Computed values

| Crystal | Space group | Method | Remark | Highest Γ-point phonon frequency [cm-1] | experimental value |
|---|---|---|---|---|---|
| BiSb3SeTe5 | Cm, monoclinic | PET-MAD-S 1.6+D3(BJ) (machine-learned potential) | without LO-TO splitting | 177 | - |
| Hg2ZnSeTe2 | Imm2, orthorhombic | PET-MAD-S 1.6 (machine-learned potential) | without LO-TO splitting | 183 | - |
| GaAlNP | R3m, rhombohedral | PET-MAD-S 1.6 (machine-learned potential) | without LO-TO splitting | 680 | - |
| Pt2AuAg | C2/m, monoclinic | PET-OMAD-S (machine-learned potential) | without LO-TO splitting | 195 | - |
| NbSiC2 | R3m, rhombohedral | DFT (PBE) | without LO-TO splitting | 685 | - |
| Ga5P2As3 | Imm2 | DFT (PBEsol) | without LO-TO splitting | 362 | - |
| BiSbSe2Te | R3m, rhombohedral | PET-OMAD-S+D3(BJ) (machine-learned potential) | without LO-TO splitting | 183 | highest zone-centre phonon 186.6 cm⁻¹ (5 K, polarised Raman scattering) |
| InGaSeTe | R3m, rhombohedral | DFT-LDA | without LO-TO splitting | 254 | - |
| ordered In0.5Ga0.5Sb | P3m1, trigonal | DFT (PBEsol) | without LO-TO splitting | 205 | - |
| magnesium metasilicate (MgSiO3) | C2/m, monoclinic | rigid-ion Morse (force field) | without LO-TO splitting | 924 | MgSiO3 (R-3): highest zone-centre phonon 802 cm⁻¹ (powder, 293 K, Raman spectroscopy) |
| CoAl6 | C2/m, monoclinic | DFT (PBE) | without LO-TO splitting | 355 | - |
| HfNbCrN3 | P3m1, trigonal | MACE-MPA-0 (machine-learned potential) | without LO-TO splitting | 503 | - |
| TiNiSi4 | R-3m, rhombohedral | PET-OMat-S (machine-learned potential) | without LO-TO splitting | 390 | - |
| BiSb3S3Te3 | Cm | PET-OMat-S+D3(BJ) (machine-learned potential) | without LO-TO splitting | 227 | - |
| MnTiSb2 | P-3m1, trigonal | DFT (PBE) | without LO-TO splitting | 242 | - |
| FePtNi2 | Imma, orthorhombic | EAM (force field) | without LO-TO splitting | 281 | - |
| In2AlPAs2 | P3m1 | DFT (PBE) | without LO-TO splitting | 350 | - |
| Cd3Zn2S3Se2 | R3m, rhombohedral | Stillinger-Weber (force field) | without LO-TO splitting | 426 | - |
| CrMoCN | P3m1, trigonal | MACE-MPA-0 (machine-learned potential) | without LO-TO splitting | 605 | - |
| Zn5S3SeTe | Imm2, orthorhombic | Stillinger-Weber (force field) | without LO-TO splitting | 452 | - |
| MnFe6 | C2/m, monoclinic | MEAM (force field) | without LO-TO splitting | 248 | - |
| PtNiCu2 | Pmm2, orthorhombic | DFT (PBEsol) | without LO-TO splitting | 250 | - |
| RuIrGaAl | P4mm | PET-OMat-S (machine-learned potential) | without LO-TO splitting | 343 | - |
| CoPtGeSi | P21, monoclinic | PET-OMat-S (machine-learned potential) | without LO-TO splitting | 375 | - |
| ordered Mg0.2Hg0.8S | R3m, rhombohedral | PET-OMAD-S (machine-learned potential) | without LO-TO splitting | 350 | - |
| SnPtS4 | C2/m, monoclinic | vdW-DF | without LO-TO splitting | 309 | - |
| ordered Mg1.5Zn0.5In | P-62m, hexagonal | DFT (PBE) | without LO-TO splitting | 222 | - |
| BiSb3Se2Te4 | Cm, monoclinic | PBE+D3(BJ) | without LO-TO splitting | 173 | - |
| CdHgZn2S4 | Cm, monoclinic | DFT (PBEsol) | without LO-TO splitting | 327 | - |
| RuCoSi2 | P4/mmm, tetragonal | PET-OMat-S (machine-learned potential) | without LO-TO splitting | 454 | - |
| NiCuAl2 | Imm2, orthorhombic | PET-OMat-S (machine-learned potential) | without LO-TO splitting | 379 | - |
| Cu2InAlO4 | C2/m, monoclinic | DFT (PBEsol) | without LO-TO splitting | 710 | - |